| Crystal | Space group | Case | Theory | Remark | Result | measured |
|---|---|---|---|---|---|---|
| cubic carbon | Fd-3m | -2% uniaxial strain along [001] | MACE-MPA-0 (machine-learned potential) | - | energy relative to the unstrained cell 5.004 meV/atom; uniaxial stress, positive in tension -14.20 GPa | - |
| rutile titanium(IV) oxide | P42/mnm | - | DFT-PBEsol | without LO-TO splitting | highest zone-center phonon 794 cm⁻¹ | highest zone-centre phonon = 826 cm⁻¹ (rutile, Raman-active B2g mode) |
| orthorhombic manganese cobalt fluoride (MnCoF4) | Cmmm | +1.6% uniaxial strain along [100] | DFT-PBE | - | density of states at the Fermi level 1.310 states/eV per atom; spin polarisation near the Fermi level 100 %; largest spin moment on one atom 4.320 μB | - |
| trigonal Ge3Sn | P3m1 | - | MACE-MPA-0 (machine-learned potential) | - | volume 26.3 Å³ per atom | - |
| cubic strontium metaplumbate | Pm-3m | - | DFT-PBE | - | formation energy -1.60 eV per atom | SrPbO3 (Pnma): formation enthalpy = -949.4 kJ/mol (powder, 298.15 K, isoperibol solution calorimetry in 6M HCl) |
| wurtzite GaN | P63mc | - | HSE06@PBE | - | calculated band gap 2.92 eV | band gap = 3.44 eV (wurtzite, 300 K) |
| beta-Bi2Pd | - | - | r2SCAN+D3(BJ) | - | volume 24.5 Å³ per atom | volume = 24.46 Å³/atom (diffraction) |
| orthorhombic indium gallium aluminum arsenide (InGaAlAs3) | Pmm2 | - | PET-OMat-S (machine-learned potential) | - | volume 25.6 Å³ per atom | - |
| trigonal indium gallium nitride (InGaN2) | P3m1 | +3% biaxial strain in the (11-20) plane, other dimensions held | GFN1-xTB (tight binding) | - | energy relative to the unstrained cell 16.47 meV/atom; mean in-plane stress, positive in tension 5.511 GPa | - |
| rhombohedral COTiZn | R3m | +1.5% biaxial strain in the (10-10) plane, other dimensions held | DFT-PBE | - | energy relative to the unstrained cell 3.539 meV/atom; mean in-plane stress, positive in tension 2.834 GPa | - |
| Ru5Si3 | Pbam | -0.8% biaxial strain in the (001) plane | DFT-PBEsol | - | lattice constant a 5.166 Å; lattice constant b 9.690 Å; lattice constant c 4.042 Å; density 9.677 g/cm³; mean distance to the nearest neighbour 2.417 Å; shortest distance from Si to its first shell of neighbours 2.353 Å | - |
| orthorhombic cobalt nickel silicide (CoNi4Si10) | Immm | +2% biaxial strain in the (010) plane, other dimensions held | DFT-PBEsol | doubtful: the average over energy may be far from the value at the Fermi level itself, and can even change the other way | density of states within about 0.4 eV of the Fermi level 0.240 states/eV per atom | - |
| orthorhombic Cd3SSeTe | Imm2 | on the lattice of Hg3SSeTe | DFT-PBEsol | - | hole mass (harmonic mean over directions) 0.136 m_e | - |
| monoclinic LaNaNbO6Sc | C2/m | +1% uniaxial strain along [100] | DFT-r2SCAN | - | volume 12.8 Å³ per atom | - |
| trigonal C2GePb | P3m1 | - | PET-MAD-S 1.6 (machine-learned potential) | - | volume 15.1 Å³ per atom | - |
| trigonal elemental selenium | P3221 | +0.8% uniaxial strain along [11-20] | PBE+D3(BJ) | - | volume 24.5 Å³ per atom | unstrained Se (P3121): volume = 26.10 Å³/atom (diffraction) |
| triclinic GeIn8O16Si | P-1 | - | HSE06@PBE | - | calculated smallest direct gap 2.754 eV | - |
| rock-salt AlP | Fm-3m | - | GFN1-xTB (tight binding) | - | volume 17.4 Å³ per atom | - |
| monoclinic C2O6Sn | C2 | - | DFT-PBEsol | - | electron effective mass 0.66 electron masses | - |
| Pb2In | I4/mmm | - | WC | - | density of states within about 0.2 eV of the Fermi level 0.538 states/eV per atom; mean Fermi velocity 11.93 10⁵ m/s | - |
| cubic elemental rubidium | Im-3m | - | DFT-PBE | - | volume 91.0 Å³ per atom | volume = 87.10 Å³/atom (5 K, diffraction) |
| orthorhombic boron monophosphide | Fmm2 | - | rev-vdW-DF2 | - | energy relative to the P63/mmc structure 10.27 meV/atom | - |
| orthorhombic strontium tin oxide (SrSnO2) | Cmc21 | - | DFT-HSE06 | - | calculated smallest direct gap 1.605 eV | - |
| orthorhombic hafnium niobium oxide (HfNbO4) | Cmmm | - | DFT-PBEsol | - | density of states within about 0.2 eV of the Fermi level 0.493 states/eV per atom | - |
| tetragonal tellurium(II) iodide | P42/mnm | - | TASK | - | electron effective mass 1.01 electron masses | - |
| hexagonal lanthanum chromium germanide (LaCrGe3) | P63/mmc | -2% biaxial strain in the (0001) plane | r2SCAN+rVV10 | - | magnetic moment 0.38 μB per atom | unstrained LaCrGe3 (hexagonal, P63/mmc): saturation moment per atom = 0.24 μB (magnetization) |
| cubic rubidium aluminate | Fd-3m | - | HSE06@PBE | - | calculated smallest direct gap 5.061 eV | - |
| rhombohedral gallium scandium oxide (Ga3ScO6) | R3 | - | SevenNet-l3i5 (machine-learned potential) | - | shear modulus (Hill average) 73.37 GPa; Young's modulus (Hill average) 194.1 GPa; elastic constant C11 314.9 GPa; elastic constant C12 156.6 GPa; elastic constant C13 110.3 GPa; elastic constant C33 272.4 GPa | - |
| monoclinic MoS2Se2W | Pm | -1.5% biaxial strain in the (001) plane | r2SCAN+D3(BJ) | - | lattice constant a 5.524 Å; lattice constant b 3.188 Å; lattice constant c 6.644 Å; density 7.412 g/cm³; mean distance to the nearest neighbour 2.434 Å; shortest distance from W to its first shell of neighbours 2.391 Å | - |
| cubic titanium(IV) carbide | - | at 10 GPa | DFT-r2SCAN | - | calculated band gap 0.00 eV | - |
| trigonal yttrium cadmium selenide (Y2CdSe4) | P3m1 | at 1.5 GPa | DFT-PBEsol | - | volume 31.7 Å³ per atom | - |
| L11 CuNi | - | - | DFT-PBEsol | - | mean Fermi velocity 3.392 10⁵ m/s | - |